Computed values

monoclinic WSi3O8 (C2) was studied in r2SCAN, where its computed minimum direct band gap equals 2.006 eV.
Within HSE03, tetragonal Au5HBr4 (I4/mmm) is found to have a computed minimum direct band gap of 0.535 eV.
Within HSE06@PBE, Sr2ZrHfO6 (P4/mmm) is found to have a computed minimum direct band gap of 5.662 eV.
In experiments on MgO (Fm-3m), the band gap is 7.8 eV. wurtzite MgO (P63mc) was studied in revPBE, where its computed minimum direct band gap equals 3.412 eV.
Within PBE0@PBE, monoclinic Sn2GeSi3N8 (Pm) (-3% biaxial strain in the (001) plane, other dimensions held) is found to have a computed minimum direct band gap of 4.123 eV.
Within PBE, an atomically thin sheet of aluminum nitride (AlN) (-0.8% biaxial strain in its plane) is found to have a computed minimum direct band gap of 3.656 eV.
Within WC, an atomically thin sheet of molybdenum selenide (MoSe2) (+0.5% uniaxial strain in its plane, at right angles to a shortest lattice vector) is found to have a computed minimum direct band gap of 1.567 eV.
orthorhombic Ga2AlAsSb2 (Imm2) (-2% biaxial strain in the (001) plane) was studied in PBE (remark: doubtful: the gap is so narrow that the bands may be crossed or inverted), where its computed minimum direct band gap equals 0.140 eV.
Within AM05, tetragonal lead hafnium titanium oxide (Pb3HfTiO7) (I4mm) is found to have a computed minimum direct band gap of 1.756 eV.
Within HSEsol, orthorhombic potassium bismuth hafnium oxide (KBiHf2O6) (Amm2) (at 15 GPa) is found to have a computed minimum direct band gap of 5.429 eV.
An atomically thin sheet of GeSe (+1.6% biaxial strain in its plane) was studied in HSE06@PBE, where its computed minimum direct band gap equals 1.415 eV.
Within GW (G₀W₀@PBE), GaAl2Sb3 (P3m1) (at 1 GPa) is found to have a computed minimum direct band gap of 1.097 eV.
Within HSE06@PBE, cubic BaSrZrPbO6 (F-43m) is found to have a computed minimum direct band gap of 4.321 eV.
Within HSE03, rhombohedral indium aluminum oxide (InAl3O6) (R-3) is found to have a computed minimum direct band gap of 5.352 eV.
Measurements on MgTe (β, wurtzite, P63mc) at ambient pressure find a band gap of 3.49 eV (direct). Within PBEsol, wurtzite MgTe (at 2 GPa) is found to have a computed minimum direct band gap of 2.608 eV.
rhombohedral lead cadmium selenide (PbCdSe2) (R-3m) was studied in LDA (VWN), where its computed minimum direct band gap equals 0.633 eV.